Simulation summary

Sn2GeSi in P-3m1, (10-10) surface, 3.7 Å film, hydrogen-capped by HSE06 hybrid DFT → calculated smallest direct gap 1.006 eV
tetragonal AlHg2AgS4 in I-42m, (100) surface, 5.8 Å film by HISS → calculated smallest direct gap 3.661 eV
monoclinic HBiSe2O6 in Cc, two-dimensional crystal, 3 layers by HSEsol+SOC → calculated smallest direct gap 3.849 eV, hole mass (harmonic mean over directions) 2.051 m_e
α-magnesium chloride in R-3m by DFT-LDA → calculated smallest direct gap 5.254 eV; vs expt.: band gap 7.5 eV (estimated from Cl K X-ray emission and absorption spectra)
monoclinic WTiO5 in Cm, (010) surface, 5.7 Å film by r2SCAN meta-GGA → calculated smallest direct gap 2.615 eV
monoclinic ScClI2 in C2/m by rVV10 → calculated smallest direct gap 1.814 eV
Na4InBr5, (100) film, about 14 Å thick ({310} on the underlying cubic axes) by optB88-vdW → calculated smallest direct gap 2.329 eV
orthorhombic In2Sr3P4 in Pnnm by HSE06 hybrid DFT → calculated smallest direct gap 1.335 eV
tetragonal HgLi2SiSe4 in I-42m by DFT (PBEsol) → calculated smallest direct gap 1.374 eV
tetragonal Zn5S4Se in I-4m2, (100) surface, 3.8 Å film by r2SCAN meta-GGA → calculated smallest direct gap 3.099 eV
monoclinic Ga3P2As in Cc by HISS → calculated smallest direct gap 2.540 eV
rhombohedral CuLuO2 in R-3m by MS1 → calculated smallest direct gap 2.849 eV
rhombohedral MgZrO3 (magnesium zirconate) in R-3, (11-20) surface, 5.3 Å film by HISS → calculated smallest direct gap 6.413 eV
hexagonal CuKTe in P63/mmc, (11-20) surface, 8.8 Å film by HSE06 hybrid DFT → calculated smallest direct gap 2.506 eV
monoclinic PtZrSSe3 in Cm by r2SCAN+rVV10 → calculated smallest direct gap 0.811 eV
orthorhombic Bi3NaO4Br2 in Amm2, (110) surface, 7.8 Å film by DFT (PBEsol) → calculated smallest direct gap 2.365 eV
MoSSe in Pnnm by r2SCAN+D3(BJ) → calculated smallest direct gap 1.487 eV
orthorhombic ZnCdS2 in Pmc21, (110) surface, 3.4 Å film by HSE06 hybrid DFT → calculated smallest direct gap 3.376 eV
InAl2NP2 in I-4m2, (100) surface, 7.5 Å film by HISS → calculated smallest direct gap 1.729 eV
rhombohedral Al5As2Sb3 in R3m by HISS → calculated smallest direct gap 1.617 eV
tetragonal BeMgSe2 in I-42d, (110) surface, 4.0 Å film by HSE06 hybrid DFT → calculated smallest direct gap 4.383 eV
orthorhombic GaHg2CsTe4 in I222, (001) surface, 9.4 Å film by HSE06 hybrid DFT → calculated smallest direct gap 2.450 eV
orthorhombic HgYCsSe3 in Cmcm by MS0 → calculated smallest direct gap 1.804 eV; vs expt.: band gap 2.54 eV (orthorhombic, single crystal, (001) face, measured on (001) crystal face)
monoclinic Mo2SeTe3 in Cm, two-dimensional crystal, 2 layers by HSE06 hybrid DFT → calculated smallest direct gap 1.291 eV, hole mass (harmonic mean over directions) 0.616 m_e
B-type lutetium oxide by HSE06 hybrid DFT → calculated smallest direct gap 5.693 eV; vs expt.: Lu2O3 (Ia-3): band gap 5.5 eV (optical edge)
monoclinic YSeO3F in P21/m by HSE06 hybrid DFT → calculated smallest direct gap 5.710 eV
rhombohedral SrBaTe2 in R3m, (11-20) surface, 11.7 Å film by HISS → calculated smallest direct gap 2.815 eV
Sr3SeTe2 in Immm by GW (G0W0@PBEsol) → calculated smallest direct gap 3.406 eV
tetragonal Pb2SSe in I41/amd, (101) surface, 10.7 Å film by HSE06 hybrid DFT → calculated smallest direct gap 1.629 eV; vs expt.: bulk PbS0.5Se0.5 (alloy, Fm-3m): band gap 0.33 eV (300 K)
Cs4TlCl5 in I4, (110) surface, 22.7 Å film by DFT (PBEsol) → calculated smallest direct gap 4.084 eV
orthorhombic BSe (boron monoselenide) in Fmm2, two-dimensional crystal, 4 layers by HSE06+D3 → calculated smallest direct gap 3.816 eV
rhombohedral PbCsAs in R3m, (010) surface, 10.9 Å film by DFT-LDA → calculated smallest direct gap 0.652 eV